Computed values

With DFT (r2SCAN), we obtain for Ba3IrO6 (C2/m) a volume per atom of 16.8 A^3/atom.
With r²SCAN+U, we obtain for AuCrO4 (P-1) a shear modulus of elasticity of 59 GPa and a Young's modulus of 152 GPa.
Calculations on Au3SiSr (P4/nmm) with DFT (r2SCAN) yield a density of 10.95 g/cc, an energy relative to competing phases of -57 meV/atom, a cohesive energy of 3.95 eV/atom and a D(E_F) of 0.42 per eV per atom.
Calculations on perovskite LaO3Y with r²SCAN+U yield a net magnetic moment μ of 0.00 μB/atom.
With DFT (r2SCAN), we obtain for the (031) surface of Fe3Mn13 (Amm2) a surface energy σ of 1.96 J m-2.
Calculations on As2Cd2Sr (P-3m1) with AFQMC on the volume (with the RPA's size correction) yield an AFQMC bulk modulus of 59.6 GPa, an AFQMC equilibrium volume of 25.40 A^3/atom and an AFQMC volume correction of -1.8 %.
Calculations on the (10-14) surface of IrNaS2 (R-3m) with DFT (r2SCAN) yield a surface energy σ of 0.71 J m-2.
With the RPA on the volume (on r²SCAN's orbitals), we obtain for BaHgS2 (Pmc21) a V_0 (RPA) of 27.70 A^3/atom. In the lab, it shows a volume of 27.86 Å³/atom (296 K, diffraction).
Calculations on Al12Fe (Im-3) with DFT (r2SCAN) yield a bulk modulus of 89 GPa.
With r²SCAN+U, we obtain for stannite Cu2MnSnS4 (I-42m) a largest atomic magnetic moment of 4.31 Bohr magnetons, a magnetic polarization J of 0.00 T and an energetic preference for ferromagnetism over the lowest-lying alternative ordering of -4.8 meV per magnetic atom. Measurements on it find an ordered moment of 4.28 μB (for Mn, at 2 K, by neutron diffraction, on a single crystal) and a saturation moment per atom of 0.5875 μB (in a saturating field, 1.4 K, vibrating-sample magnetometry).
Calculations on TiTaAlC (P63mc) with PBEsol+DMFT at 600 K with a fixed double counting, paramagnetic yield a DMFT spectral gap in the paramagnetic state of 0.0 eV, a DMFT mass enhancement of 1.07, a Sommerfeld coefficient γ per formula unit from DMFT of 3.0 mJ/(mol K²), a largest equal-time local moment along one axis in DMFT of 1.56 Bohr magnetons and a maximum single-axis long-lived local moment of the paramagnetic phase from DMFT of 0.06 Bohr magnetons.
Calculations on CdLi4O3 (R-3m) with DFT (r2SCAN) yield a net magnetic moment μ of 0.00 μB/atom.
Calculations on Ag2Er3Ga9 (Immm) with DFT (r2SCAN) (remark: 4f moments left out) yield a net magnetic moment μ of 0.00 μB/atom.
With hybrid DFT (HSE06), we obtain for Bi2CdO5 (Pbca) a computed smallest valence-to-conduction band separation at the same k-point of 1.47 eV.
With diffusion Monte Carlo on cohesion (with LDA's fixed nodes), we obtain for AlBaO6SbSr (F-43m) a DMC cohesive energy of 5.374 eV/atom.
Calculations on AgHf5Sn3 (P63/mcm) with DFT (r2SCAN) yield a shear modulus of elasticity of 61 GPa and a Young's modulus of 157 GPa.
With derived from the RPA on the volume (on r²SCAN's orbitals), we obtain for OsSnTh2 (Fm-3m) a thorium mass per unit volume (RPA) of 7.52 g/cc.
Calculations on MnRb2Se3 (Cmcm) with DFT (r2SCAN) yield a volume per atom of 31.3 A^3/atom.
Calculations on SSeSi (P21/c) with a learned potential, harmonic, on a structure that the potential relaxed and DFT didn't yield a minimum optical mode frequency at Γ from a machine-learning force field (MLFF, imaginary modes negative) of 58 1/cm, a MLIP highest zone-center phonon frequency without the non-analytical correction of 601 1/cm, a lowest vibrational wavenumber among modes that double the unit cell (machine-learned force field, negative when imaginary) of 25 1/cm, a frequency of the most unstable phonon mode with a machine-learned interatomic potential (negative, or 0 if all modes are stable) of 0 1/cm, an upper limit of the phonon spectrum predicted by an ML potential of 611 1/cm and an average vibrational frequency calculated with a machine-learned force field of 269 1/cm.
With r²SCAN+DMFT at 600 K with a fixed double counting, paramagnetic, we obtain for Al7Fe5Ho (Imm2) (remark: 4f levels left out; 4f moments left out) a DMFT spectral gap in the paramagnetic state of 0.0 eV, an instantaneous local moment (DFT+DMFT) of 2.131 Bohr magnetons and a long-time local moment from DMFT of 1.43 Bohr magnetons.
With HSE06+D3, we obtain for AgS2Tm (I41md) (remark: 4f levels left out) a computed smallest valence-to-conduction band separation at the same k-point of 3.39 eV and a computed SOC-corrected band gap of 1.91 eV.
Calculations on alpha-MnO2 (transition: Néel) with HSE06 fit to orders, Monte Carlo (remark: from a model that lacks a coupling along its rows) yield an antiferromagnetic ordering temperature T_N by HSE06 total-energy mapping of 68 K. Experimentally, MnO2 (I4/m) has a Néel temperature of 24.5 K (α, bulk).
With DFT (r2SCAN), we obtain for Nb4V2Si5 (Ibam) a net magnetic moment μ of 0.00 μB/atom.
With DFT (r2SCAN), we obtain for Zn2OSe (I-42d) a volume per atom of 16.4 A^3/atom.